We ran DFT-r2SCAN on Zr3Ag4Zn2 (Cccm, no. 66) and found that its formation energy is -0.16 eV/atom.
We ran r2SCAN+rVV10 on In3Te4 (R-3m) and found that its formation energy is -0.40 eV/atom.
We ran DFT-r2SCAN on CsTeSe3 (P21/c, no. 14) and found that its formation energy is -0.56 eV/atom.
When K2Ag4Se3 (C2/m, no. 12) is calculated with DFT-r2SCAN, the formation energy is -0.63 eV/atom.
We ran optB86b-vdW on Sn3Te4 (R-3m, no. 166) and found that its formation energy is -0.23 eV/atom.
When V4SiSe4S4 (F-43m, no. 216) is calculated with r2SCAN+rVV10, the formation energy is -1.00 eV/atom.
Experimentally, LaCrO3 (Pnma) has a formation enthalpy of -1536 kJ/mol, or -3.184 eV/atom (298.15 K, from solid-state cell emf measured at 875-1175 K). When orthorhombic LaCrO3 is calculated with DFT-r2SCAN, the formation energy is -3.19 eV/atom.
When Ru4AlGe3 (P4/mmm, no. 123) is calculated with DFT-r2SCAN, the formation energy is -0.37 eV/atom.
When LiCu2Ge (Fm-3m, no. 225) is calculated with DFT-r2SCAN, the formation energy is -0.17 eV/atom.
When Sc2Ir2O7 (Fd-3m) is calculated with DFT-r2SCAN, the formation energy is -2.19 eV/atom.
When Ti2WIn (Fm-3m, no. 225) is calculated with DFT-r2SCAN, the formation energy is -0.11 eV/atom.
We ran DFT-r2SCAN on Pr3Mo2N6 (Immm, no. 71) (ISPIN = 1) and found that its formation energy is -1.17 eV/atom.
When AlSb (F-43m) is measured, the formation enthalpy is -50.2 kJ/mol. When AlSb (F-43m, no. 216) is calculated with DFT-r2SCAN, the formation energy is -0.27 eV/atom.
When LiB6C (Amm2, no. 38) is calculated with r2SCAN+rVV10, the formation energy is -0.27 eV/atom.
We ran r2SCAN+rVV10 on Hg4CdTe5 (I-4m2, no. 119) and found that its formation energy is -0.23 eV/atom.
When ScWN3 (R3c, no. 161) is calculated with DFT-r2SCAN, the formation energy is -1.10 eV/atom.
When KYSiS4 (P21) is calculated with DFT-HSE06, the formation energy is -1.58 eV/atom.
When Y4Pt3Si (P21/m, no. 11) is calculated with DFT-r2SCAN, the formation energy is -1.22 eV/atom.
When DyVO4 (I41/amd) is calculated with DFT-r2SCAN, the formation energy is -3.32 eV/atom.
We ran DFT-r2SCAN on Ni5(PO4)4 (P-1, no. 2) and found that its formation energy is -1.81 eV/atom.
We ran r2SCAN+rVV10 on Mg6Ge2Si (Immm, no. 71) and found that its formation energy is -0.30 eV/atom.
When Ti3ON (Imm2, no. 44) is calculated with DFT-r2SCAN, the formation energy is -1.94 eV/atom.
When KSbP2S6 (P21, no. 4) is calculated with DFT-r2SCAN, the formation energy is -0.58 eV/atom.
We ran r2SCAN+rVV10 on Tl2Cu2SnTe4 (Fmm2, no. 42) and found that its formation energy is -0.22 eV/atom.
When GdCuIn (P-62m, no. 189) is calculated with DFT-r2SCAN, the formation energy is -0.46 eV/atom.
When La3CuO6 (P2/m) is calculated with r2SCAN+U, the formation energy is -3.03 eV/atom.
We ran r2SCANh on Sr24W7AsO48 (P-1, no. 2) and found that its formation energy is -2.90 eV/atom.
When Cu2HgSe3 (R3m) is calculated with r2SCAN+rVV10, the formation energy is -0.08 eV/atom.
When AgZnGaTe3 (Cm) is calculated with DFT-r2SCAN, the formation energy is -0.40 eV/atom.
We ran r2SCAN+rVV10 on TiSb2 (I4/mcm, no. 140) and found that its formation energy is -0.45 eV/atom.
When Sc2NiP (Amm2) is calculated with DFT-r2SCAN, the formation energy is -1.09 eV/atom.
We ran DFT-HSE06 on Ba5Ge2N6 (C2/c, no. 15) and found that its formation energy is -0.55 eV/atom.